{"formula": "SnGeC14", "sg": "#115", "xc": "HSE06@PBE", "computed direct band gap [eV]": 2.897}
{"formula": "Sb2Te3", "sg": "#166", "case": "+2% biaxial strain in the (0001) plane", "xc": "PBE+D3(BJ)", "strain along the (0001) plane normal [%]": -2.150}
{"formula": "CsCl-type CoSi", "sg": "Pm-3m", "xc": "DFT-PBE", "electronic density of states near the Fermi level (within about 0.2 eV) [states/eV per atom]": 0.840, "mean Fermi velocity ⟨v_F⟩ [10⁵ m/s]": 2.579, "spin polarisation of the electronic states near the Fermi level [%]": -58.08, "maximum site-projected spin moment [μ_B]": 0.593, "orientationally averaged unscreened plasma frequency [eV]": 5.475, "bulk resistivity × MFP, directional mean [10⁻¹⁶ Ω m²]": 8.498}
{"formula": "TiZrHf2O8", "sg": "#111", "case": "+2.4% biaxial strain in the (001) plane, other dimensions held", "xc": "DFT-PBEsol", "remark": "doubtful", "hole effective mass (harmonic mean over directions) [m_e]": 2.481}
{"formula": "ZrSrO3", "sg": "#74", "xc": "SevenNet-l3i5 (machine-learned potential)", "mean atomic volume [A^3/atom]": 14, "expt.": "ZrSrO3 (Pnma): volume = 13.79 Å³/atom (diffraction)"}
{"formula": "Bi2PbTe4", "sg": "#119", "case": "at 3 GPa", "xc": "DFT-PBEsol", "a-axis length [angstrom]": 6.144, "unit-cell parameter c [angstrom]": 12.16, "density ρ [g/cm³]": 8.217, "average distance from each atom to its closest neighbor [angstrom]": 3.045, "minimum first-shell distance around Te [angstrom]": 3.010, "longest Te bond length in the first coordination shell [angstrom]": 3.131, "expt.": "Bi2PbTe4 (trigonal, R-3m) at ambient pressure: density = 7.93 g/cm³ (X-ray density)"}
{"formula": "MoP", "sg": "#225", "xc": "WC", "mean atomic volume [A^3/atom]": 15, "expt.": "MoP (P-6m2): volume = 14.35 Å³/atom (diffraction)"}
{"formula": "hcp Hf", "xc": "DFT-PBE", "a-axis length [angstrom]": 3.202, "unit-cell parameter c [angstrom]": 5.055, "density ρ [g/cm³]": 13.21, "average distance from each atom to its closest neighbor [angstrom]": 3.132, "expt.": "a = 3.197, c = 5.057 Å (alpha, close-packed hexagonal), density = 13.1 g/cm³ (hex)"}
{"formula": "cubic perovskite AlLaO3", "case": "+2.4% biaxial strain in the (001) plane", "xc": "DFT-PBE", "min. optical phonon freq. at Γ (imag. as negative) [cm^-1]": 128.0}
{"formula": "W2GeSiO8", "sg": "#12", "xc": "DFT-r2SCAN", "mean atomic volume [A^3/atom]": 10}
{"formula": "In2AlSb3", "sg": "P3m1", "xc": "SevenNet-0 (machine-learned potential)", "mean atomic volume [A^3/atom]": 34}
{"formula": "Cs2TiBrI5", "sg": "I4mm", "xc": "DFT-r2SCAN", "remark": "doubtful", "hole effective mass (harmonic mean over directions) [m_e]": 0.883}
{"formula": "Li6HgO4", "sg": "P42/nmc", "xc": "LDA+U", "hole effective mass (harmonic mean over directions) [m_e]": 1.978}
{"formula": "Fe2SeTe", "sg": "#99", "case": "-3.6% biaxial strain in the (001) plane", "xc": "r2SCAN+rVV10", "computed energy band gap [eV]": 0.0}
{"formula": "rock-salt InSb", "sg": "#225", "xc": "DFT-PBE", "bulk elastic modulus [GPa]": 47, "expt.": "InSb (zincblende, F-43m): bulk modulus = 47 GPa"}
{"formula": "ZrSnSSe3", "sg": "P3m1", "case": "+1.2% biaxial strain in the (0001) plane", "xc": "DFT-PBEsol", "CBM effective mass [m_e]": 0.43}
{"formula": "Hf2ScNaO6", "sg": "#38", "xc": "MACE-MPA-0+D3(BJ) (machine-learned potential)", "remark": "without LO-TO splitting", "ω_max(Γ) [cm^-1]": 824}
{"formula": "GeSi2O6", "sg": "#21", "case": "+1% biaxial strain in the (100) plane", "xc": "DFT-PBEsol", "longest O bond length in the first coordination shell [angstrom]": 1.735, "strain along the (100) plane normal [%]": -0.974}
{"formula": "PbSrCs2Cl6", "sg": "#123", "xc": "PBEsol+D3", "E_form [eV atom⁻¹]": -2.2}
{"formula": "TaTiN2", "sg": "#141", "xc": "DFT-PBE", "min. optical phonon freq. at Γ (imag. as negative) [cm^-1]": 106.1}
{"formula": "YRe2SiC", "sg": "Cmcm", "xc": "LAK", "electronic density of states near the Fermi level (within about 0.2 eV) [states/eV per atom]": 0.393}
{"formula": "AlInAsSb", "sg": "#160", "case": "-1.5% uniaxial strain along [0001]", "xc": "PBE+D3(BJ)", "remark": "without LO-TO splitting", "ω_max(Γ) [cm^-1]": 357}
{"formula": "orthorhombic Ni2Ge", "case": "+1.5% biaxial strain in the (010) plane, other dimensions held", "xc": "DFT-PBE", "electronic density of states near the Fermi level (within about 0.4 eV) [states/eV per atom]": 0.505, "E_strain [meV atom⁻¹]": 5.339, "mean in-plane stress (negative in compression) [GPa]": 4.745}
{"formula": "WSnCs4Cl12", "sg": "#123", "xc": "PET-MAD-S 1.6 (machine-learned potential)", "mean atomic volume [A^3/atom]": 31}